At the OFR2 level, a (001) slab of Sn6Co4Y [I-42m] (13.9 Å film) shows an E_vac − EF of 4.6 eV. At the LDA level, Sc4AsSeS2 [Cmmm] shows a D(E) averaged from about 0.4 eV below to about 0.4 eV above EF of 0.506 states/eV per atom. According to Stillinger-Weber (force field), Zn2Cd2TeS3 [Cm] has an average volume per atom of 24 A^3/atom. At the MVS level, SnGa5Ba5 [P-6m2] shows a D(E) averaged from about 0.4 eV below to about 0.4 eV above EF of 0.336 states/eV per atom. At the r2SCAN level, Ti_Pd (site 1 of 2) in TiAl3-type Pd3Ta (1 in 27) shows a D(E) averaged from about 0.4 eV below to about 0.4 eV above EF of 0.445 states/eV per atom. At the HSE06 level, Al_Zn (next to 4 Hf, 4 Y and 3 Zn) in Zn2Hf3Y2 [R3m] (1 in 8) shows a D(E) averaged from about 0.4 eV below to about 0.4 eV above EF of 0.541 states/eV per atom. At the vdW-DF-C09 level, Zr6BSb2 [P-62m] shows a D(E) averaged from about 0.4 eV below to about 0.4 eV above EF of 0.495 states/eV per atom. At the B1WC level, TaLaBa2O6 [C2/m] shows a calculated maximum bandgap in the neighbourhood of the Fermi energy of 4.969 eV and a calculated HOMO-LUMO energy gap ΔEHL of 4.969 eV. In experiments on bulk ZnYAsO (P4/nmm), the band gap is 1.9 eV (optical). At the HSE06 level, a (11-20) slab of ZnYAsO [R-3m] (9.8 Å film) shows a calculated energy band gap of 1.7 eV. According to BEEF-vdW, Sn_V in IrMoV2 [Fm-3m] (1 in 16) has an energy of substitution of 0.9 eV. At the LDA level, Cu7Ir [Fm-3m] shows a D(E) averaged from about 0.4 eV below to about 0.4 eV above EF of 0.496 states/eV per atom. According to CHGNet 0.3.0 (machine-learned potential), Hg5GaMg2Te8 [P1] (close pair) has a defect–defect interaction energy (negative if attractive) of 0.040 eV. At the MACE-MPA-0 (machine-learned potential) level, CoCu5Al [R3m] shows a modulus of rigidity (Hill average) of 52.66 GPa, a Young's modulus (Voigt–Reuss–Hill average) of 139.6 GPa, an elastic constant C11 of 223.8 GPa, an elastic constant C12 of 100.5 GPa, an elastic constant C13 of 78.02 GPa and an elastic constant C33 of 238.6 GPa. At the PBEsol level, a (10-10) slab of potassium bismuth sulfide [P-3m1] (3.5 Å film) (remark: doubtful) shows an E_vac − EF of 5.0 eV. At the PBEsol level, Li6La2Ag7Au [Pm] shows an enthalpy of formation of -0.2 eV per atom. At the r2SCAN level, S_Sb in AlIn3As3Sb [Pmm2] (1 in 4) shows an energy of substitution of -0.3 eV. According to PBEsol, SnCaSeS [I-4m2] has an enthalpy of formation of -1.3 eV per atom. At the PBEsol level, Ta2HfN [P4/nmm] shows a bulk modulus B of 228 GPa. At the r2SCAN level, Cu_Ru in RuLa3 [Pnma] (1 in 8) shows a D(E) averaged from about 0.4 eV below to about 0.4 eV above EF of 1.100 states/eV per atom. At the PBEsol level, the (001) surface of Nb6Mo5Mn [Immm] (13.4 Å film) shows a specific surface energy of 2.9 J m⁻². According to HSE06, a (10-10) slab of Ga3NiSc3Ge2 [P-62m] (5.7 Å film) has a calculated energy band gap of 0.0 eV. At the HSE06 level, InRh5Ta4 [P4/mmm] shows a calculated energy band gap of 0.0 eV. At the PBEsol level, a (010) slab of CoFe3Mn [Imm2] (5.2 Å film) shows a ⟨dNN⟩ of 2.395 Å, a height difference between the highest and lowest nuclei in the film of 3.849 Å and a shortest interatomic distance of 2.378 Å. According to PBEsol+SOC, Ru2HoSi2 [I4/mmm] has a magnetic moment of 0.7 Bohr magnetons per atom.